Simulation summary

We ran r2SCAN+rVV10 on monoclinic Bi2Ba5 in C2/c and found that its net spin moment is 0.0 μB/atom.
We ran DFT-r2SCAN on orthorhombic Fe2Ti4Si5 in Ibam and found that its net spin moment is 0.0 μB/atom.
We ran DFT-r2SCAN on monoclinic NpMg2Na3S6 in C2/m and found that its net spin moment is 0.0 μB/atom.
When orthorhombic TiHf2N3 in Immm is calculated with DFT-r2SCAN, the net spin moment is 0.0 μB/atom.
We ran DFT-r2SCAN on tetragonal AlCoMgLa2 in P4/mmm and found that its net spin moment is 0.1 μB/atom.
We ran DFT-r2SCAN on tetragonal CuRh14Mn in P4/mmm and found that its net spin moment is 0.1 μB/atom.
We ran DFT-r2SCAN on tetragonal Ni2NbTiSi4 in P4mm and found that its net spin moment is 0.2 μB/atom.
We ran r2SCAN+U on tetragonal V4MgO9 in P4/n and found that its net spin moment is 0.0 μB/atom.
When monoclinic ZrCoTlS3 in P2_1/m is calculated with DFT-r2SCAN, the net spin moment is 0.0 μB/atom.
When rhombohedral ZnCrTiP3O12 in R3c is calculated with r2SCAN+U, the net spin moment is 0.2 μB/atom.
We ran r2SCAN+U on cubic NpU3K4O12 in Im-3m and found that its net spin moment is 0.0 μB/atom.
When Na3Sc3RuO8 in R-3m is calculated with DFT-r2SCAN, the net spin moment is 0.0 μB/atom.
When tetragonal UPSe in P4/nmm is calculated with DFT-r2SCAN, the net spin moment is 0.8 μB/atom. Measurements on UPSe (I4/mmm) find a saturation moment per atom of 0.3433 μB (5 K, spontaneous moment from easy-axis magnetisation).
When rhombohedral Cu4Ca3CsCl12 in R32 is calculated with r2SCAN+U+rVV10, the net spin moment is 0.1 μB/atom.
We ran r2SCAN+U on rhombohedral PdCu3Rb2F12 in R-3m and found that its net spin moment is 0.0 μB/atom.
We ran DFT-r2SCAN on rhombohedral CoLa2Sr in R-3m and found that its net spin moment is 0.1 μB/atom.
When trigonal Mg2AgRb3Br9 in P-3m1 is calculated with r2SCAN+rVV10, the net spin moment is 0.1 μB/atom.
When tetragonal Gd2CaS2F4 in I4/mmm is calculated with DFT-r2SCAN, the net spin moment is 0.0 μB/atom.
We ran r2SCAN+U on orthorhombic VOF (vanadium(III) oxyfluoride) in Pmn2_1 and found that its net spin moment is 0.7 μB/atom.
We ran r2SCAN+U on trigonal PuFr2Cl6 in P-3m1 and found that its net spin moment is 0.4 μB/atom.
We ran r2SCAN+rVV10 on Fr2NbNiS4 in Fddd and found that its net spin moment is 0.0 μB/atom.
When monoclinic CrTl2K2Cl6 in C2/m is calculated with r2SCAN+U+rVV10, the net spin moment is 0.4 μB/atom.
When Eu3O(OH)4 in P-3m1 is calculated with r2SCAN+rVV10, the net spin moment is 1.8 μB/atom.
We ran r2SCAN+U on CrOF in P21/c and found that its net spin moment is 0.0 μB/atom.
We ran r2SCAN+U on trigonal Np2CeBa3O9 in P-3m1 and found that its net spin moment is 0.0 μB/atom.
When monoclinic CoZrHfSi2 in C2/m is calculated with DFT-r2SCAN, the net spin moment is 0.0 μB/atom.
When Ag3Cl3F2 in Cm is calculated with DFT-r2SCAN, the net spin moment is 0.0 μB/atom.
We ran DFT-r2SCAN on CoPdPt2 in R3m and found that its net spin moment is 0.8 μB/atom.
We ran DFT-r2SCAN on tetragonal GaSc8C4 in I4/m and found that its net spin moment is 0.1 μB/atom.
We ran r2SCAN+rVV10 on rhombohedral RhNiBa2 in R3m and found that its net spin moment is 0.2 μB/atom.
We ran DFT-r2SCAN on orthorhombic MgCa3 in Cmcm and found that its net spin moment is 0.0 μB/atom.
We ran DFT-r2SCAN on monoclinic PtPd2CoLa6 in P2_1/c and found that its net spin moment is 0.0 μB/atom.